Calculated properties

| Formula | Space group | Case | Method | Remark | Result | observed |
|---|---|---|---|---|---|---|
| cotunnite (PbCl2) | Pnma | - | HSE06+D3 | - | E<sub>form</sub> -1.33 eV/atom | formation enthalpy = -359.5 kJ/mol (at 298 K) |
| Magnéli phase V5O9 | P-1 | - | optB86b-vdW | - | E<sub>form</sub> -2.54 eV/atom | formation enthalpy = -3393 kJ/mol (powder, 298.15 K, combustion calorimetry) |
| C15 LaPt<sub>2</sub> | Fd-3m, #227 | - | r2SCAN+D4 | - | length of lattice vector a 7.799 angstrom | a = 7.774 Å (diffraction) |
| Gd2O3 | Ia-3 | - | PBE | - | magnetization M 0.00 μ_B/atom | - |
| α-potassium nitrate | - | - | r2SCAN0 | of the electrons alone, at long wavelengths | refractive index n 1.42; birefringence magnitude 0.149 | refractive index = 1.335 (at 589 nm, lower of two listed indices), size of the birefringence = 0.172 (niter, single crystal, at 589 nm) |
| D024 Pd<sub>3</sub>Zr | - | - | PBE0 | - | V/N 15.9 Å^3/atom | volume = 15.74 Å³/atom (diffraction) |
| Ag<sub>8</sub>S<sub>6</sub>Si | Pna2<sub>1</sub>, #33 | - | PBE0 | - | E<sub>form</sub> -0.32 eV/atom | - |
| CsCl-type OsTi | - | - | PET-OMat (a learned potential that was trained on PBE), at its own relaxed structure and not DFT's | - | E<sub>form</sub> -0.72 eV/atom | - |
| perovskite terbium scandate | - | - | r2SCANh | - | V/N 12.2 Å^3/atom | volume = 12.39 Å³/atom (diffraction) |
| α-dysprosium(III) sulfide | - | r2SCAN-optimized structure | r2SCANh | 4f levels left out | calculated band-gap energy 1.56 eV | band gap = 1.77 eV (orthorhombic) |
| γ-tin nitride | - | r2SCAN-optimized structure | DD-r2SCANH with spin-orbit coupling | - | calculated direct band gap 1.82 eV | band gap = 1.55 eV (γ, spinel) |
| NaS<sub>2</sub>Yb | R-3m, #166 | - | r2SCAN0 | in its own antiferromagnetic order | magnetization M 0.00 μ_B/atom | saturation moment per atom = 0.4 μB (in a saturating field, in the basal plane, high-field magnetization) |
| O<sub>6</sub>RbTe<sub>2</sub>Y | Pnma, #62 | - | vdW-DF3-opt2 | - | calculated direct band gap 2.87 eV | - |
| CoF<sub>2</sub> (cobalt(II) fluoride) | P4<sub>2</sub>/mnm, #136 | - | revPBE+D3 | D3 may have made this false; in its own antiferromagnetic order | magnetization M 0.00 μ_B/atom | - |
| Mn2SiO4 | Pnma | - | vdW-DF3-opt2 | - | calculated band-gap energy 1.23 eV | - |
| HgTe | F-43m | - | revPBE | without LO-TO splitting | highest phonon wavenumber at q = 0 (without LO–TO splitting) 89 cm-1 | HgTe (zinc blende, F-43m): highest zone-centre phonon = 116 cm⁻¹ (film, 1.5 K, resonant Raman scattering) |